## Zn2STe in R3m, (11-20) surface, 4.1 Å film
PBE results
surface formation energy: 0.15 J/m²

## W4S3O5 in No. 8, 2D sheet, thickness of 2 layers
PBE+D3(BJ) results
remark: doubtful
CBM depth below vacuum: 3.81 eV

## tetragonal SiS2(110) surface in No. 122, 13.6 Å thick layer
PBE results
calculated E_gap: 2.45 eV

## 1T-Li2MnO2(0001) surface, 15.7 Å thick layer
PBEsol results
VBM depth below vacuum: 1.67 eV

## ordered W0.5Mo0.5Se2 in No. 187
PBE0@PBE results
calculated largest gap near E_F: 1.905 eV
calculated occupied-unoccupied gap: 1.905 eV
observed: W0.5Mo0.5Se2 (monolayer, P63/mmc): optical gap 1.57 eV (monolayer, 300 K, photoluminescence)

## BiFe2AlO6 in No. 146, Ti at the Fe position (site 1 of 2), 1 of 8 replaced
PBE results
ΔE_sub: -4.85 eV

## ordered GaTe0.25Se0.25S0.5 in No. 6
LDA results
remark: doubtful: it includes the strain energy of another functional's geometry
ΔH_mix relative to Ga2SeS (Pmn21) and Ga2TeS (Pmn21): 6.631 meV per atom

## VS2 in No. 136
SevenNet-l3i5 (machine-learned potential) results
volume per atom: 17.2 Å³/atom

## InBi in F-43m, (110) surface, 9.7 Å film
PBEsol results
VBM depth below vacuum: 4.18 eV

## AuCu2Al in No. 47
PBEsol results
ΔE_f: -0.19 eV atom⁻¹

## Co in No. 225, neutral H interstitial defect, calculated in a cell of 27 atoms
PBEsol results
greatest distance moved by any host atom: 0.039 Å

## TiO2(001) surface in No. 62, 18.0 Å thick layer
PBEsol results
VBM depth below vacuum: 6.65 eV
observed: TiO2 (P42/mnm): ionisation energy 7.36 eV (single crystal, (001) face, photoelectron spectroscopy)